Computed values

In the lab, NbSe2Cl2 (P-1) shows a volume of 23.68 Å³/atom (diffraction). According to HSE06, monoclinic NbSe2Cl2 (C2/m) has a volume of 28 Å³ per atom.

Experimentally, Y3TaO7 (C2221) has a volume of 13.17 Å³/atom (diffraction). At the r²SCAN level, Y3TaO7 (C2221) shows a volume of 13 Å³ per atom.

According to HSE06, monoclinic Zn6SiO8 (Cm) has a volume of 12 Å³ per atom.

At the r²SCAN level, CaB2O3F2 (P31m) shows a volume of 9 Å³ per atom.

At the r²SCAN+rVV10 level, monoclinic LiPb2InS4 (C2/m) shows a volume of 23 Å³ per atom.

In the lab, Na2ZnGeO4 (Pc) shows a volume of 13.26 Å³/atom (diffraction). At the r²SCAN level, monoclinic Na2ZnGeO4 (Pc) shows a volume of 13 Å³ per atom.

In the lab, ZrCl3 (C2/m) shows a volume of 40.84 Å³/atom (diffraction). At the optB86b-vdW level, hexagonal zirconium trichloride (ZrCl3) (P63/mcm) shows a volume of 26 Å³ per atom.

According to r²SCAN+rVV10, NaSi2P3 (Cc) has a volume of 20 Å³ per atom.